Calculated properties

With PBE+D4, we obtain for trigonal ordered Cd$_{0.25}$Zn$_{0.75}$Te (P3m1, #156) (ε_[0001] = +1.5%, uniaxial) a V/N of 30.0 A^3/atom.
With r2SCAN+rVV10, we obtain for trigonal In$_8$WSSe$_6$ (P3m1, #156) a V/N of 28.0 A^3/atom.
Calculations on tetragonal Sr$_2$HfZrO$_6$ (P4/mmm, #123) (under 6 GPa pressure) with PET-MAD-S 1.6 (machine-learned potential) yield a V/N of 13.6 A^3/atom.
With DFT (PBE), we obtain for rhombohedral PbCdSeTe (R3m, #160) (ε$_{biax}$ = -2.4% in the (10$\bar{1}$0) plane) a V/N of 28.7 A^3/atom.
Calculations on trigonal GeSi$_5$ (P3m1, #156) with Tersoff (force field) yield a V/N of 20.4 A^3/atom.
In the lab, unstrained InN (P63mc) shows a volume of 15.39 Å³/atom (diffraction). Calculations on InN (ε_[0001] = +1.5%, uniaxial) with GFN1-xTB (tight binding) yield a V/N of 17.5 A^3/atom.
With WC, we obtain for cubic MgCdIn$_4$O$_8$ (F$\bar{4}$3m, #216) a V/N of 13.3 A^3/atom.
With DFT-LDA, we obtain for orthorhombic PbPd$_2$O$_3$ (Cmmm, #65) a V/N of 14.1 A^3/atom.
Experimentally, LaCoO3 (Pm-3m) at ambient pressure has a volume of 11.15 Å³/atom (diffraction). With WC, we obtain for cubic LaCoO$_3$ (Pm$\bar{3}$m, #221) (under 10 GPa pressure) (remark: doubtful) a V/N of 10.4 A^3/atom.
Calculations on trigonal GeSi$_2$ (P$\bar{3}$m1, #164) (ε$_{biax}$ = -3.6% in the (0001) plane) with DFT (PBEsol) yield a V/N of 19.9 A^3/atom.
Calculations on tetragonal Ba$_2$TiSnO$_6$ (P4/mmm, #123) (ε$_{biax}$ = -1.5% in the (001) plane) with DFT-LDA yield a V/N of 12.8 A^3/atom.
Calculations on orthorhombic Co$_3$NiB$_2$ (Fmm2, #42) (ε_[010] = -0.75%, uniaxial) with PET-OMat-S (machine-learned potential) yield a V/N of 8.6 A^3/atom.